[HSE06@PBE] In6TeSSe4 [Cm], 2D sheet, 1 layer: calculated min. direct gap = 1.939 eV
[DFT (LDA)] Ga3AlN4 (gallium aluminum nitride) [Cm]: calculated min. direct gap = 2.689 eV; vs measured: Ga3AlN4 (alloy, P63mc): band gap = 3.95 eV (film, 106 nm, 300 K, spectroscopic ellipsometry)
[r²SCAN+D3(BJ)] WSSe [Cm], 2D sheet, 3 layers: calculated min. direct gap = 1.559 eV; vs measured: WSSe (alloy, P63/mmc): optical gap = 1.77 eV (1 layer, micro-photoluminescence peak)
[HSE06@PBE] GaN (gallium nitride), (110)-cut slab, about 8 Å thick: calculated min. direct gap = 2.645 eV
[DFT (LDA)] α-SnSe, 2D sheet, 2 layers: calculated min. direct gap = 1.100 eV; vs measured: bulk SnSe (orthorhombic, Pnma): smallest direct gap = 1.2 eV (300 K)
[HSE06@PBE] chalcopyrite CaGeN2(1 1 0) surface, 3.8 Å film: calculated min. direct gap = 2.695 eV
[DFT-PBE] orthorhombic MgSiN2(0 1 0) surface [Pna21], 6.5 Å film: calculated min. direct gap = 2.952 eV; vs measured: MgSiN2 (Pna21): smallest direct gap = 6.35 eV (film, optical transmittance)
[HSEsol] In2TeS [Pmn21], (100) surface, 4.3 Å film: calculated min. direct gap = 1.921 eV
[DFT-PBEsol] AuGaTe2 [R3m], (11-20) surface, 9.1 Å film: calculated min. direct gap = 0.822 eV
[DFT (LDA)] θ-Al2O3 [C2/m]: calculated min. direct gap = 4.549 eV; vs measured: Al2O3 (sapphire, R-3c): band gap = 9.0 eV (300 K)
[DFT-PBEsol] CdZnSe2 (cadmium zinc selenide) [P3m1], (11-20) slab, 6.2 Å film: calculated min. direct gap = 1.946 eV; vs measured: bulk CdZnSe2 (alloy, F-43m): band gap = 2.1 eV (experimental value quoted from Adachi's 2009 compilation)
[hybrid DFT (HSE06)] Nb2S5 (niobium sulfide) [Pmmn] (remark: doubtful: the step to a band edge, which was taken from another method's bands, may not hold here): calculated min. direct gap = 1.341 eV
[HSE06@PBE] BiGaO3 (bismuth gallium oxide) [C2/m]: calculated min. direct gap = 2.802 eV
[PBE0@PBE] α-quartz GeO2(0001) surface [P3221], 7.7 Å film: calculated min. direct gap = 5.149 eV; vs measured: bulk GeO2 (hexagonal, quartz type, P3121): band gap = 6.6 eV
[HSE06+D3(BJ)-ATM] GaTeCl [Pnnm], 2D sheet, 1 layer: calculated min. direct gap = 3.419 eV
[WC] PbSnSSe(11-20) surface [R3m], 8.4 Å film: calculated min. direct gap = 1.021 eV